First-principles data

Compound & Space group & System & Method & Remark & Result & observed \\
\hline
NiZnN2Cl2 & Amm2 & at 2 GPa & rev-vdW-DF2 & - & lattice constant a 3.406 Å; b-axis length 3.265 Å; c lattice constant 15.72 Å; calculated density 4.235 g/cc; mean distance to the closest neighbouring atom 1.984 Å; shortest Cl–neighbor distance in the first coordination shell 1.972 Å & - \\
ordered Sn0.5Ge0.25Si0.25 & R3m, rhombohedral & - & LDA & - & volume per atom 27.0 Å3/atom & - \\
2H-SiC & P63mc & -1.5% uniaxial strain along [0001], other dimensions held & WC & without LO-TO splitting & highest optical phonon frequency at Γ 849 1/cm & unstrained SiC (3-layer polytype, F-43m): highest zone-centre phonon = 795 cm⁻¹ (Raman) \\
ordered Sn0.25Ge0.75Te & C2/m, monoclinic & - & HSE06 & - & calculated direct band gap 0.470 eV & - \\
rock-salt TiN & Fm-3m, cubic & - & LDA & - & volume per atom 9.2 Å3/atom & volume = 9.49 Å³/atom (diffraction) \\
CrNaSe2 & R-3m, rhombohedral & - & PBEsol & - & volume per atom 20.2 Å3/atom & volume = 20.34 Å³/atom (4 K, diffraction) \\
BaSrTi2O6 & Amm2 & +1% uniaxial strain along [100] & PBEsol & - & volume per atom 12.3 Å3/atom & - \\
ordered ZnS0.75Se0.25 & P3m1, trigonal & - & Stillinger-Weber (force field) & - & volume per atom 20.6 Å3/atom & - \\
Ge3Ga2Te6 & R3m, rhombohedral & - & rev-vdW-DF2 & - & volume per atom 27.3 Å3/atom & - \\
cubic GaBiO3 & - & - & PBE & - & G_VRH 89.45 GPa; E_VRH 228.8 GPa; second-order elastic constant C11 283.1 GPa; second-order elastic constant C12 117.2 GPa; second-order elastic constant C44 94.05 GPa & - \\
Fe6PtPd5 & P4/mmm & - & EAM (force field) & - & second-order elastic constant C44 86.21 GPa & - \\
9R Li & R-3m & -1% uniaxial strain along [0001] & BLYP & - & frequency of the lowest Γ-point optical mode (negative values denote imaginary frequencies) 115.3 1/cm & - \\
ordered MgSe0.25Te0.75 & P3m1, trigonal & biaxially strained by +1.5% in the (0001) plane & PBE & - & εs 8.3 & - \\
Ga3AlAs4 & Pmm2 & -2% biaxial strain in the (100) plane & PBEsol & - & harmonic average of the effective mass of holes over crystal directions 0.130 m0; energy relative to the unstrained structure 8.996 meV/atom; average in-plane stress (tensile positive) -3.123 GPa & - \\
WTaCN & P-6, hexagonal & - & LDA (VWN) & - & electronic density of states near the Fermi level (within about 0.4 eV) 0.158 states/eV per atom & - \\
TiWO4 & Cmmm, orthorhombic & uniaxial strain ε = +1.2% along [100] & LDA & - & electronic density of states near the Fermi level (within about 0.2 eV) 0.566 states/eV per atom; energy relative to the unstrained structure 2.622 meV/atom; uniaxial normal stress (compression negative) 6.534 GPa & - \\
ordered AlP0.5As0.5 & P2_13, cubic & - & PET-OMAD-S (machine-learned potential) & - & empirically estimated Vickers hardness 6.156 GPa; polycrystalline longitudinal sound velocity 6.176 km/s; vt (polycrystal) 3.485 km/s; Debye characteristic temperature from elastic data 426.8 K & - \\
Ni3RuGe4 & Pm, monoclinic & uniaxial strain ε = +3.6% along [001] & PBE & - & electronic density of states near the Fermi level (within about 0.2 eV) 0.291 states/eV per atom & - \\
Ni2FeMo & Pmmm, orthorhombic & biaxially strained by +1% in the (001) plane & PBEsol & - & lattice constant a 2.568 Å; b-axis length 3.709 Å; c lattice constant 4.981 Å; calculated density 9.422 g/cc; mean distance to the closest neighbouring atom 2.454 Å; shortest Fe–neighbor distance in the first coordination shell 2.490 Å & - \\
AlIn2SbAs2 & Imm2, orthorhombic & - & WC & - & volume per atom 28.8 Å3/atom & - \\
Mo4NbEr & F-43m, cubic & uniaxial strain ε = -1% along [110] & SevenNet-l3i5 (machine-learned potential) & - & volume per atom 18.1 Å3/atom & - \\
WHfO5 & Pmn2_1, orthorhombic & biaxially strained by -2% in the (010) plane & RPBE & - & harmonic average of the effective mass of holes over crystal directions 1.538 m0 & - \\
PdNb2S6 & - & sheet & PBE & - & work function Φ 5.64 eV & - \\
scheelite-type YAsO4 & I4_1/a, tetragonal & - & PBEsol & - & harmonic average of the effective mass of holes over crystal directions 1.743 m0; G_VRH 73.12 GPa; E_VRH 189.8 GPa; second-order elastic constant C11 271.2 GPa; second-order elastic constant C12 129.5 GPa & - \\